Computed values

trigonal ScAlNAs (space group P3m1) by PW91 → theoretical bandgap 0.86 eV
orthorhombic Sr$_{2}$Pb (space group Pnma), in the unit cell of Sr$_{2}$Sn by PBEsol+D3(BJ) → theoretical bandgap 0.00 eV
half-Heusler LiCdAs (space group F-43m) by r²SCAN+rVV10 → theoretical bandgap 0.43 eV
tetragonal InAl$_{2}$NAs$_{2}$ (space group I$\bar{4}$m2), (001)-plane biaxial strain: -1% by DFT (PBEsol) → theoretical bandgap 0.00 eV
zircon LuVO$_{4}$ by mBJ → theoretical bandgap 3.90 eV [measured: band gap = 3.8 eV (single crystal)]
rhombohedral Al4C3 (space group R-3m), at 4 GPa by HSE06 hybrid DFT → theoretical bandgap 2.19 eV [measured: Al4C3 (R-3m) at ambient pressure: band gap = 2.3 eV (single crystal, optical absorption)]
wurtzite ZnO (space group P63mc), +1.2% biaxial strain in the (0001) plane by HSE06@PBE → theoretical bandgap 2.59 eV [measured: unstrained ZnO (P63mc): band gap = 3.4 eV]
TiSiC2 (space group P-4m2), -2% biaxial strain in the (110) plane by DFT-LDA → theoretical bandgap 0.16 eV
InAlN2 (space group R3m), -0.8% biaxial strain in the (0001) plane by DFT (PBEsol) → theoretical bandgap 0.79 eV [measured: Al0.5In0.5N (alloy, wurtzite, P63mc): optical gap = 2.56 eV (film, sputtered on sapphire, degenerate n-type 10^20-10^21 cm-3, Burstein-Moss shifted)]
Cu3Au-type ScPt$_{3}$, +3% [001] uniaxial strain by RPBE → theoretical bandgap 0.00 eV
Nb (space group Im-3m), at 4 GPa by vdW-DF-cx → theoretical bandgap 0.00 eV [measured: Nb (Im-3m) at ambient pressure: band gap = 0 eV (a metal, no gap)]
rhombohedral LuOF (space group R$\bar{3}$m) by HSE06@PBE → theoretical bandgap 7.21 eV
alpha-AlF$_{3}$ by HSE06@PBE → theoretical bandgap 10.28 eV [measured: band gap = 11.0 eV (approximate value)]
HP3-SiS$_{2}$, (001)-plane biaxial strain: -1.5% by HSE06@PBE → theoretical bandgap 3.90 eV
tetragonal Sr$_{2}$CaNBi (space group P4/mmm) by r²SCAN+rVV10 → theoretical bandgap 0.30 eV
beta-Sn (space group I41/amd), +2% biaxial strain in the (001) plane, other dimensions held by DFT (PBE) → theoretical bandgap 0.00 eV [measured: unstrained Sn (I41/amd): band gap = 0 eV (a metal, no gap)]